| crystal | symmetry | system | expt. | theory | remark | result |
|---|---|---|---|---|---|---|
| zinc blende beryllia | - | - | BeO (P63mc): volume 6.90 Å³/atom (diffraction) | PBEsol | - | mean atomic volume 7 A^3/atom |
| Cd₃S₂Te (010) surface | #44 | 19.3 Å thick | - | r2SCAN | - | computed energy gap 1.2 eV |
| GaHf₁₂In₃ | #123 | neutral vacancy on the Hf sublattice (site 5 of 5), supercell of 32 atoms | - | PBEsol | - | density of states within about 0.4 eV of the Fermi energy 0.851 states/eV per atom |
| C₂Nb₂Zr | - | film, in (100) orientation,, ≈10-Å-thick layer with the outermost C substituted by Si, indices in the ordered crystal's lattice basis | - | r2SCAN | - | computed energy gap 0.0 eV |
| N₃RuTa₂ (101̄0) surface | #189 | 4.4 Å thick | - | HSE06 | - | E_vac − EF 4.6 eV |
| BiF₆Rb₃ | #146 | neutral vacancy on the Rb sublattice (site 1 of 3), vs. pure elements, 30 atoms/cell | - | PET-OMat-S (machine-learned potential) | - | ΔEf 4.3 eV |
| AlIn₄P₂Sb₃ (010) surface | #44 | 8.8 Å thick | - | HSE06 | - | E_vac − E_VBM 4.9 eV |
| GeO₄Si | #65 | - | - | r²SCAN+D3(BJ)-ATM | - | mean atomic volume 8 A^3/atom |
| C₁₅Hf₂Nb₁₆ | #12 | middle pair | - | WC | doubtful: it includes the strain energy of another functional's geometry | defect–defect interaction energy (negative if attractive) 0.028 eV |
| YGa2ScN4 | Pmm2 | - | - | r2SCAN | - | median optical excitation energy 6.046 eV |
| O₈Sr₂Zr₃ | #12 | - | - | rigid-ion Morse (force field) | - | mean atomic volume 16 A^3/atom |
| AgO₃Te | #11 | substitutional Br impurity at the Te site (6-fold site), 1 of 8 replaced | - | SevenNet-0 (machine-learned potential) | - | energy of substitution 5.4 eV |